{"compound": "WMoN", "space_group": "P2/m", "system": "(110) surface, 4.9 Å film", "method": "GGA-PBE", "E_vac − E_F [eV]": 4.61}
{"compound": "TiTaSi2(010) surface", "space_group": "P-6m2, no. 187", "system": "thickness t = 8.7 Å", "method": "vdW-DF-cx", "E_vac − E_F [eV]": 3.29}
{"compound": "CoRh(110) surface", "space_group": "P4/mmm, no. 123", "system": "thickness t = 7.5 Å", "method": "DFT-LDA", "E_vac − E_F [eV]": 4.99}
{"compound": "NbWMoC3(010) surface", "space_group": "Amm2, no. 38", "system": "thickness t = 7.4 Å", "method": "GGA-PBEsol", "E_vac − E_F [eV]": 4.25}
{"compound": "RuNi", "system": "(101)-oriented slab, parent-cubic {111} orientation, thickness of about 8 Å, with replacement of the outermost nickel by silver", "method": "r²SCAN", "E_vac − E_F [eV]": 4.51}
{"compound": "ZrCuSiP(100) surface", "space_group": "P4/nmm, no. 129", "system": "thickness t = 3.6 Å", "method": "GGA-PBEsol", "E_vac − E_F [eV]": 4.68}
{"compound": "Pd", "system": "(111) film, about 11 Å thick, with Co for the outermost Pd", "method": "DFT-LDA", "E_vac − E_F [eV]": 5.11}
{"compound": "GeSb2Se4", "space_group": "R3m, no. 160", "system": "atomically thin sheet, 2L", "method": "rev-vdW-DF2", "remark": "doubtful", "E_vac − E_F [eV]": 4.69}
{"compound": "TiTaGe2Si2", "space_group": "C2", "system": "(100) surface, 4.3 Å film", "method": "GGA-PBEsol", "E_vac − E_F [eV]": 4.41}
{"compound": "L12 TiPt3(111) surface", "space_group": "Pm-3m, no. 221", "system": "thickness t = 13.5 Å", "method": "GGA-PBE", "E_vac − E_F [eV]": 5.20, "measured": "work function 5.02 eV (single crystal, (111) face, ultraviolet photoelectron spectroscopy)"}
{"compound": "monteponite (cadmium oxide)", "system": "(001) facet, thickness t = 11.8 Å", "method": "BLYP", "remark": "doubtful", "E_vac − E_F [eV]": 4.72}
{"compound": "NbS2", "space_group": "P63/mmc", "system": "sheet, 3 layers", "method": "DFT-LDA", "E_vac − E_F [eV]": 6.39}